{"compound": "orthorhombic Fe3PdPtNi7", "space_group": "#47", "method": "DFT-PBEsol", "net magnetic moment μ [μB/atom]": 1.2}
{"compound": "rhombohedral LuFe2O4", "space_group": "#166", "method": "SOGGA11", "net magnetic moment μ [μB/atom]": 1.3, "observed": "saturation moment per atom = 0.4143 μB (charge-ordered layered rhombohedral-derived, magnetisation)"}
{"compound": "tetragonal MnH2", "space_group": "#139", "system": "P = 10 GPa", "method": "DFT-PBEsol", "remark": "not the ground state", "net magnetic moment μ [μB/atom]": 0.0}
{"compound": "tetragonal CeAu2Si2", "space_group": "#139", "method": "DFT-HSE06", "net magnetic moment μ [μB/atom]": 0.2}
{"compound": "Fe2Co7Pt3", "space_group": "Cm", "system": "-3% biaxial strain in the (001) plane, other dimensions held", "method": "DFT-HSE06", "remark": "doubtful: the cells may be in different spin or electronic states, so their differences needn't come from the stated change", "net magnetic moment μ [μB/atom]": 1.7}
{"compound": "orthorhombic Mn3Ni5", "space_group": "#65", "system": "under uniaxial strain of +2% in the [010] direction", "method": "DFT-r2SCAN", "net magnetic moment μ [μB/atom]": 1.8}
{"compound": "tetragonal LaMnGe", "space_group": "#129", "system": "under uniaxial strain of -2% in the [001] direction", "method": "DFT-r2SCAN", "remark": "doubtful: it relaxed to a cell whose proportions differ from the given one's by over 8%", "net magnetic moment μ [μB/atom]": 1.3}
{"compound": "Mn2Rh3Sb", "space_group": "P-3m1", "system": "+3% biaxial strain in the (0001) plane", "method": "DFT (LDA)", "net magnetic moment μ [μB/atom]": 1.6}